Simulation summary

Experimentally, CsGeCl3 (R3m) has a highest zone-centre phonon of 237 cm⁻¹ (powder, unpolarised Raman). hybrid DFT (HSE06) predicts that rhombohedral cesium trichlorogermanate (R3m, no. 160) (remark: without LO-TO splitting) has an ω_max(Γ) of 258 cm-1.
DFT (r2SCAN) predicts that olivine-type Mg2SnSe4 has an ε∞ of 6.14, a frequency of the lowest-lying optic mode at the zone centre of 38 cm-1 and a maximum phonon frequency ω_max at Γ (with NAC) of 315 cm-1.